Computed values

| Crystal | Space group | Functional | Formation energy from the elements [eV/atom] | measured |
|---|---|---|---|---|
| Sc2Co | I4/mcm | r2SCAN meta-GGA | -0.13 | formation enthalpy -80.2 kJ/mol (give or take 0.02, by direct synthesis calorimetry) |
| Mn2RhPd | Cmmm | r2SCAN meta-GGA | -0.47 | - |
| Sc3S2 | R-3c | r2SCAN meta-GGA | -1.60 | - |
| Ti3Pd4As4 | I-42m | r2SCAN meta-GGA | -0.67 | - |
| TmNiP | P6_3/mmc | r2SCAN meta-GGA | -1.35 | - |
| VSbF10 | P-1 | r2SCAN+rVV10 | -2.71 | - |
| Li2CeSnBr8 | P-1 | r2SCAN+rVV10 | -1.48 | - |
| SrCaMg2Au4 | R-3m | r2SCAN meta-GGA | -0.70 | - |
| hureaulite-type Co5(HPO4)2(PO4)2·4H2O | - | r2SCAN+U | -1.72 | - |
| La6SiTe5 | C2/m | r2SCAN+rVV10 | -1.73 | - |
| SnBi3 | Pmm2 | r2SCAN+rVV10 | 0.07 | - |
| SrMg2Zn2Sn2 | R-3m | r2SCAN meta-GGA | -0.32 | - |
| SrAgIn | Pnma | r2SCAN meta-GGA | -0.44 | - |
| Sr2CoRhO5 | Cmc2_1 | r2SCAN+U | -2.03 | - |
| SrMgUO5 | C2/c | r2SCAN meta-GGA | -3.25 | - |
| RhPdSn | Pnma | r2SCAN meta-GGA | -0.46 | - |